First-principles data

crystal	space group	system	experiment	functional	remark	result
InGaPSb	Pmm2	-	-	SevenNet-l3i5 (machine-learned potential)	-	volume 28 Å³ per atom
Zr2RuN3	P-3m1	-	-	GGA-PBE	-	volume 11 Å³ per atom
pyrochlore lanthanum dititanate	Fd-3m	-1.5% uniaxial strain along [110]	unstrained La2Ti2O7 (P21): volume = 12.65 Å³/atom (diffraction)	PET-OMAD-S (machine-learned potential)	-	volume 13 Å³ per atom
stannite Cu2ZnGeSe4	I-42m	+2% biaxial strain in the (001) plane	-	GGA-PBEsol	-	strain normal to the (001) plane -2.546 %
CdTe	P63/mmc	-	-	GGA-PBE	doubtful	density of states within about 0.4 eV of the Fermi level 0.206 states/eV per atom
Fe3CoPd4Ni4	Pmm2	-	-	MACE-MPA-0 (machine-learned potential)	without LO-TO splitting	top optical phonon 232 cm⁻¹
CuIn2PS2	I-4m2	at 6 GPa	-	GGA-PBEsol	-	change in volume -6.867 %
lithium yttrium silver phosphide (LiYAgP2)	Pmmm	-2% uniaxial strain along [010]	-	GGA-PBEsol	-	volume 17 Å³ per atom
AlB7N6P2	Pm	at 0.5 GPa	-	PBE+D3(BJ)	-	lattice constant a 4.329 Å; lattice constant b 2.563 Å; lattice constant c 16.66 Å; density 2.241 g/cm³; mean distance to the nearest neighbour 1.592 Å; shortest distance from Al to its first shell of neighbours 2.563 Å
zinc indium aluminum oxide (Zn2InAlO5)	P6_3/mmc	-	-	SevenNet-l3i5 (machine-learned potential)	-	shear modulus (Hill average) 52.45 GPa; Young's modulus (Hill average) 141.4 GPa; elastic constant C11 220.0 GPa; elastic constant C12 121.3 GPa; elastic constant C13 110.9 GPa; elastic constant C33 267.7 GPa
potassium bismuth hafnium oxide (KBiHf2O6)	Pmm2	+1.5% uniaxial strain along [010]	-	r²SCAN	-	longest distance from Hf to its first shell of neighbours 2.202 Å; mean transverse strain -0.389 %
silver indium bromide (AgInBr2)	P-3m1	+4.5% biaxial strain in the (0001) plane	-	GGA-PBE	-	volume 31 Å³ per atom
calcium zirconium trioxide	P3m1	-	CaZrO3 (perovskite type, Pnma): density = 4.621 g/cm³ (X-ray cell volume)	LDA	-	lattice constant a 3.526 Å; lattice constant c 5.599 Å; density 4.940 g/cm³; mean distance to the nearest neighbour 2.123 Å; shortest distance from O to its first shell of neighbours 1.981 Å; longest distance from O to its first shell of neighbours 2.584 Å
Mn-Pt compound MnPt3	Pm-3m	on the lattice of MnNi3	unstrained MnPt3 (Cu3Au type, Pm-3m): saturation moment per atom = 1.03 μB (77 K)	LDA (VWN)	-	net moment 0.9 μB per atom
hafnium(IV) silicate	P-4m2	-	HfSiO4 (I41/amd): volume = 10.73 Å³/atom (diffraction)	GGA-PBE	-	volume 10 Å³ per atom
hafnium platinum silicide (Hf4PtSi3)	Pm	+4.5% biaxial strain in the (001) plane, other dimensions held	-	GGA-PBEsol	-	density of states within about 0.2 eV of the Fermi level 0.626 states/eV per atom
silver gallate	I-42d	-	-	MACE-MPA-0 (machine-learned potential)	-	energy of formation -1.3 eV per atom
layered perovskite Sr2MoO4	I4/mmm	+3% biaxial strain in the (001) plane, other dimensions held	-	GGA-PBEsol	-	mean distance to the nearest neighbour 2.152 Å; shortest distance from Mo to its first shell of neighbours 1.998 Å; longest distance from Mo to its first shell of neighbours 2.086 Å
niobium rhenium molybdenum sulfide (NbReMo2S8)	P-6m2	-	-	rVV10	-	lowest optical phonon at the zone centre (negative if imaginary) 18.36 cm⁻¹
hcp metallic silver	-	-1.5% biaxial strain in the (11-20) plane	-	LDA	-	density of states within about 0.2 eV of the Fermi level 0.289 states/eV per atom; mean Fermi velocity 12.93 10⁵ m/s
InGaPAs	P3m1	-	-	GGA-PBEsol	-	lowest optical phonon at the zone centre (negative if imaginary) 52.08 cm⁻¹
Ga6Te2Se3S	Cm	-	-	PET-OMAD-S+D3(BJ) (machine-learned potential)	-	lowest optical phonon at the zone centre (negative if imaginary) 48.23 cm⁻¹
PdNi3	P4/mmm	-1.2% uniaxial strain along [110]	-	MEAM (force field)	-	energy relative to the unstrained cell 0.736 meV/atom; uniaxial stress, positive in tension -1.612 GPa
indium monobismuthide	Pmmn	-	-	LDA (VWN)	-	density of states at the Fermi level 0.447 states/eV per atom; mean Fermi velocity 10.33 10⁵ m/s
wurtzite ZnO	P63mc	+1% uniaxial strain along [11-20]	-	LDA	-	energy relative to the unstrained cell 0.408 meV/atom; uniaxial stress, positive in tension 1.155 GPa
platinum cobalt titanium silicide (PtCo3Ti2Si2)	Pm	-	-	r²SCAN	-	density 8.501 g/cm³; mean distance to the nearest neighbour 2.373 Å; lattice constant a 5.040 Å; lattice constant b 3.900 Å; lattice constant c 5.218 Å; β of the conventional cell 94.24 °
indium aluminum arsenide (InAl2As3)	P3m1	-1% biaxial strain in the (0001) plane	-	GW (G0W0@LDA)	-	theoretical smallest direct gap 1.184 eV
simple cubic germanium	Pm-3m	-	Ge (Fd-3m): volume = 22.63 Å³/atom (diffraction)	GGA-PBE	-	volume 20 Å³ per atom
barium strontium hafnium oxide (Ba2SrHf3O9)	P4/mmm	-	-	MACE-MPA-0 (machine-learned potential)	without LO-TO splitting	top optical phonon 785 cm⁻¹
Ga2TeSe	R3m	-2.25% biaxial strain in the (0001) plane, other dimensions held	-	PBE+D3(BJ)	-	mean distance to the nearest neighbour 2.493 Å; shortest distance from Se to its first shell of neighbours 2.501 Å; longest distance from Se to its first shell of neighbours 2.501 Å
bismuth iron aluminum oxide (Bi2FeAlO6)	R3	-	-	MACE-MPA-0 (machine-learned potential)	not the ground state	elastic constant C44 41.15 GPa; Poisson's ratio (Hill average) 0.300; longitudinal speed of sound in a polycrystal 4.591 km/s; transverse speed of sound in a polycrystal 2.456 km/s; elastic Debye temperature 353.2 K
scandium indium gallium nitride (Sc2InGaN4)	Fmmm	-	-	PET-OMAD-S (machine-learned potential)	-	energy relative to the Pmm2 order 7.754 meV/atom